Calculated properties

compound & space group & case & method & computed band gap [eV] & expt. \\
\hline
InAl₂BN₄ & P4̄2m & +1% biaxial strain parallel to (001) & GGA-PBEsol & 1.86 & - \\
MgAgAs-type TiPtGe & - & - & B1WC & 1.80 & - \\
Ag₂HfZn₃ & P4/mmm & at the lattice parameters of Mg₂HfZn₃ & r²SCAN & 0.00 & - \\
KNaS & P4/nmm & - & revPBE0 & 4.10 & - \\
AgIO₃ & R3m & - & evGW0@r2SCAN & 3.39 & AgIO3 (Pca21): band gap = 3.4 eV (approximate value) \\
RuIn3 & P42/mnm & -2.4% biaxial strain in the (110) plane & HSE & 0.42 & - \\
FeAu₃ & I4/mmm & - & HISS & 0.00 & - \\
TaRu₃Ge₂ & P4/mmm & - & HSEsol & 0.00 & - \\
Ag & R3̄m & - & WC & 0.00 & Ag (Fm-3m): band gap = 0 eV (a metal, no gap) \\
CaSiO₂S & P4mm & - & LAK & 1.86 & - \\
CoRuPd₂Si₂ & P4̄m2 & - & HSE12s & 0.00 & - \\
A-type Y2O3 & P-3m1 & at 8 GPa & TM & 4.21 & Y2O3 (cubic bixbyite, Ia-3) at ambient pressure: optical gap = 5.71 eV (powder, diffuse reflectance) \\